DFT results

When Ga3Al3NP3As2 (No. 6) is calculated with GFN1-xTB (tight binding), the cell volume per atom is 20.4 Å^3/atom.
When Ru2NbTi (No. 123) is calculated with PET-OMAD-S (machine-learned potential), the cell volume per atom is 14.8 Å^3/atom.
We ran r²SCAN on FeLaBa2O6 (No. 225) (remark: not the ground state) and found that its cell volume per atom is 14.8 Å^3/atom.
When ScZrNi4Ga2 (Amm2) is calculated with GGA-PBEsol, the cell volume per atom is 14.1 Å^3/atom.
When Li6AgPdGa4Al6 (P-62m) is calculated with PET-MAD-S 1.6 (machine-learned potential), the cell volume per atom is 15.7 Å^3/atom.
We ran GGA-PBEsol on K2CsI3 (No. 164) and found that its cell volume per atom is 47.1 Å^3/atom.
We ran r²SCAN on ordered V6MoSi0.5Ge0.5 (No. 202) and found that its cell volume per atom is 13.6 Å^3/atom.
When NiCo8Fe2Mn (No. 35) is calculated with GGA-PBEsol (remark: doubtful), the cell volume per atom is 10.5 Å^3/atom.
When NiY6Br10 (No. 2) is calculated with HSE, the cell volume per atom is 32.2 Å^3/atom.
Experimentally, Au (Fm-3m) has a volume of 16.96 Å³/atom (diffraction). When Au (gold) (No. 12) is calculated with DFT-LDA, the cell volume per atom is 16.7 Å^3/atom.
Measurements on Ca3SiO (Pnma) find a volume of 20.98 Å³/atom (diffraction). When Ca3SiO (Pm-3m) is calculated with HSE12s, the cell volume per atom is 20.8 Å^3/atom.
We ran MACE-MPA-0 (machine-learned potential) on NiPdMn (No. 187) and found that its cell volume per atom is 13.7 Å^3/atom.
When CrTaGe (No. 189) is calculated with MACE-MPA-0 (machine-learned potential), the cell volume per atom is 14.8 Å^3/atom.
When Ca4GeSe5 (No. 79) is calculated with GGA-PBEsol, the cell volume per atom is 24.8 Å^3/atom.
When Al6WNb (No. 12) is calculated with GGA-PBEsol, the cell volume per atom is 15.3 Å^3/atom.
Experimentally, CdTe (F-43m) has a volume of 34.01 Å³/atom (diffraction). We ran SCAN on rock-salt CdTe (Fm-3m) and found that its cell volume per atom is 27.9 Å^3/atom.
When Ta4HfCN3 (No. 8) is calculated with GGA-PBEsol, the cell volume per atom is 11.8 Å^3/atom.
We ran GGA-PBEsol on Au3Pd2Ca2 (No. 12) and found that its cell volume per atom is 19.7 Å^3/atom.
We ran r²SCAN on HgAg2GeTeS3 (No. 1) and found that its cell volume per atom is 25.0 Å^3/atom.
When Ba2GeO4 (barium orthogermanate) (No. 11) is calculated with GGA-PBEsol, the cell volume per atom is 17.6 Å^3/atom.
When Ta4Cu3 (P6/mmm) is calculated with PET-OMAD-S (machine-learned potential), the cell volume per atom is 14.9 Å^3/atom.
We ran DFT-LDA on ScAl3N4 (P-43m) and found that its cell volume per atom is 11.1 Å^3/atom.
We ran GGA-PBEsol on KV2Br2Cl4 (C2) and found that its cell volume per atom is 26.9 Å^3/atom.
When MoNbN2 (No. 162) is calculated with PET-MAD-S 1.6 (machine-learned potential), the cell volume per atom is 10.4 Å^3/atom.
We ran PET-OMat-S (machine-learned potential) on GaZnScCa (No. 216) and found that its cell volume per atom is 21.5 Å^3/atom.
We ran r2SCAN+rVV10 on Pb4SSe2Te (P4/mmm) and found that its cell volume per atom is 29.7 Å^3/atom.
We ran PET-MAD-S 1.6+D3(BJ) (machine-learned potential) on AgNaFr2S2 (No. 12) and found that its cell volume per atom is 34.4 Å^3/atom.
In experiments on HFeO2 (Pmn21), the volume is 8.19 Å³/atom (diffraction). We ran GGA-PBEsol on ε-HFeO2 (Pmn21) (remark: doubtful) and found that its cell volume per atom is 6.8 Å^3/atom.
When InRuZr6Si (No. 174) is calculated with PET-MAD-S 1.6 (machine-learned potential), the cell volume per atom is 21.1 Å^3/atom.
We ran r²SCAN on Pb2BeMgP4 (No. 82) and found that its cell volume per atom is 23.5 Å^3/atom.
When ordered Bi2Se1.25S0.25Te1.5 (No. 6) is calculated with PET-MAD-S 1.6+D3(BJ) (machine-learned potential), the cell volume per atom is 31.3 Å^3/atom.
When NiIr2 (No. 139) is calculated with SevenNet-l3i5 (machine-learned potential), the cell volume per atom is 13.5 Å^3/atom.